According to r2SCAN, a neutral S vacancy (3-fold site) in a sheet of Sc4S3Se3 (20-atom cell) (remark: doubtful) has a net spin magnetic moment per cell of 0.331 μB and a largest atomic spin magnetic moment of 0.055 μB.

At the PBE level, Nb_W in tungsten molybdenum silicide (W2MoSi6) (Fmmm) (1 out of 6) shows an average DOS within approximately ±0.4 eV of the Fermi level of 0.179 states/eV per atom.

At the SevenNet-0 (machine-learned potential) level, copper indium aluminum oxide (Cu2InAlO4) (R-3m) shows a formation energy per atom of -1.54 eV/atom.

According to r2SCAN, HfSi2N4 (I-42d) (remark: doubtful: it includes the strain energy of another functional's geometry) has a formation energy per atom of -1.29 eV/atom.

At the PBE0@PBE level, the (11-20) surface of CaCd2P2 (P-3m1) (6.5 Å film) shows a theoretical band-gap energy of 1.75 eV. Measurements on bulk CaCd2P2 (P-3m1) find a band gap of 1.58 eV (powder, photoluminescence).

According to PBE, neutral P_Al in CuPt-ordered InAlP2 (28-site supercell, all Δμ = 0 relative to the elemental phases) has a ΔE_f of 2.78 eV.

At the PBEsol level, cobalt iridium silicide (CoIr3Si4) (Pm) shows a formation energy per atom of -0.69 eV/atom.

At the LAK level, neutral V_B (next to 1 As and 3 Sb) in B2SbAs (R3m) (32-site supercell, all Δμ = 0 relative to the elemental phases) (remark: doubtful: it includes the strain energy of another functional's geometry) shows a ΔE_f of 0.98 eV.

According to rSCAN, the (11-20) surface of CuInSTe (R3m) (8.4 Å film) has an EA of 4.67 eV.

According to HSE06@PBE, the (010) face of tin silicide (SnSi2) (Imm2) (slab thickness 12.3 Å, H-passivated) has a theoretical band-gap energy of 1.16 eV.

According to rSCAN, Ba2SrTi3O9 (Cmmm) has an electron band mass of 0.63 m_0.

At the PET-MAD-S 1.6 (machine-learned potential) level, tantalum niobium carbide (Ta3NbC4) (Pm-3m) shows a volume per atom of 11.1 A^3/atom.